Q: What does RPBE give for L10 NiPt in P4/mmm (spins alternating (100) planes) (remark: doubtful: the cell isn't fully relaxed)?
A: The volume is 14 Å³ per atom.

Task: estimate the PBE result for Ca$_{2}$FeMoBi$_{4}$ in P$\bar{4}$m2 (at 3 GPa).
Answer: volume 25 Å³ per atom

Task: estimate the PBE result for RbNaH$_{2}$O$_{2}$ in Pm (-3% uniaxial strain along [001]).
Answer: volume 17 Å³ per atom

Q: What does PET-OMat-S (machine-learned potential) give for Ba$_{2}$Al$_{4}$AsP$_{3}$ in P2$_{1}$ (-1.5% uniaxial strain along [100])?
A: The volume is 25 Å³ per atom.

Q: What does PBEsol give for KCrP2O7 in C2?
A: The volume is 15 Å³ per atom.

Q: What does PET-OMat-S (machine-learned potential) give for Ag$_{3}$Cu$_{3}$Sn$_{2}$ in Pm?
A: The volume is 17 Å³ per atom.

Task: estimate the MACE-MPA-0 (machine-learned potential) result for pyrochlore La2Ti2O7 in Fd-3m.
Answer: volume 13 Å³ per atom
In the lab, La2Ti2O7 (P21) shows a volume of 12.65 Å³/atom (diffraction).

Task: estimate the PBE result for RbFe$_{2}$S$_{3}$ in Cmcm (+0.8% uniaxial strain along [100]).
Answer: volume 23 Å³ per atom
In experiments on unstrained RbFe2S3 (Cmcm), the volume is 23.52 Å³/atom (diffraction).

Task: estimate the SevenNet-0 (machine-learned potential) result for La$_{2}$MnTi$_{3}$O$_{10}$ in I$\bar{4}$m2.
Answer: volume 13 Å³ per atom

Q: What does PBEsol give for SrPbSn$_{2}$O$_{6}$ in Pmm2?
A: The volume is 14 Å³ per atom.

Task: estimate the PBE+D3(BJ) result for Cu$_{2}$SbBr in P3m1.
Answer: volume 23 Å³ per atom

Task: estimate the PET-OMat-S (machine-learned potential) result for YCr$_{5}$Fe$_{7}$ in Imm2 (+2% biaxial strain in the (001) plane).
Answer: volume 13 Å³ per atom

Task: estimate the rev-vdW-DF2 result for PtSiCSn in P3m1 (+0.75% biaxial strain in the (0001) plane).
Answer: volume 16 Å³ per atom

Task: estimate the PBEsol result for PtNi$_{7}$Ge$_{7}$Si in Cm (-1.6% biaxial strain in the (001) plane).
Answer: volume 13 Å³ per atom

Q: What does PBE give for PrYAl$_{4}$ in F$\bar{4}$3m (-2% biaxial strain in the (001) plane)?
A: The volume is 20 Å³ per atom.

Task: estimate the MACE-MPA-0 (machine-learned potential) result for Li$_{2}$SrTa$_{2}$O$_{7}$ in I4/mmm.
Answer: volume 12 Å³ per atom
Measurements on it find a volume of 11.83 Å³/atom (diffraction).